In experiments on bulk HfO2 (phase not stated), the band gap is 5.68 eV.
Q: What does HSE06@PBE give for the (100) surface of HfO2 in Pca21 (7.9 Å film)?
A: The calculated band-gap energy is 5.87 eV.

Task: estimate the PBE+D3 result for a sheet of InGaSe2 in R3m (3 layers).
Answer: calculated band-gap energy 0.73 eV

When bulk SiC (2H, P63mc) is measured, the band gap is 3.2 eV.
Task: estimate the HSE06@PBE result for the (10-10) surface plane of wurtzite SiC (d_slab = 8.0 Å, hydrogen termination).
Answer: calculated band-gap energy 3.98 eV

Q: What does HSE06@PBE give for the (10-10) surface of In3AlGa2N6 in P31m (10.1 Å film)?
A: The calculated band-gap energy is 1.72 eV.

Q: What does PBE0@PBE give for hexagonal ordered CaCl1.5Br0.5 in No. 187?
A: The calculated band-gap energy is 6.09 eV.

Task: estimate the GGA-PBEsol result for the (0001) surface plane of hexagonal WSn2 in No. 180 (film 15.0 angstroms in thickness).
Answer: calculated band-gap energy 0.00 eV

Task: estimate the PBE+D3(BJ) result for a sheet of InGaSSe in R3m (2 layers).
Answer: calculated band-gap energy 1.22 eV

In the lab, Si0.5Ge0.5 (alloy, amorphous) shows an optical gap of 1.43 eV (film, hydrogenated a-Si,Ge:H, about 50 at.% Ge, magnetron sputtered, Tauc plot).
Q: What does HSE06@PBE give for the (110) surface of zinc-blende SiGe in F-43m (4.0 Å film, hydrogen-capped)?
A: The calculated band-gap energy is 2.93 eV.

Q: What does LDA give for a two-dimensional (2D) nanosheet of rhombohedral ScSbSeTe2 in No. 160 (layer number N = 1)?
A: The calculated band-gap energy is 0.85 eV.

Q: What does GGA-PBE give for a thin film exposing the (001) face of ordered Mg0.5Zn0.5O (≈11 Å thick, Zn → Hg substitution at the outermost Zn sites)?
A: The calculated band-gap energy is 0.00 eV.

Q: What does HSE give for monoclinic TiSnSi2O8 in No. 6?
A: The calculated band-gap energy is 3.16 eV.

In experiments on CrNbO4 (alloy, P42/mnm), the band gap is 2.39 eV (UV-vis diffuse reflectance).
Q: What does HSE03 give for CrNbO4 in I41md?
A: The calculated band-gap energy is 2.98 eV.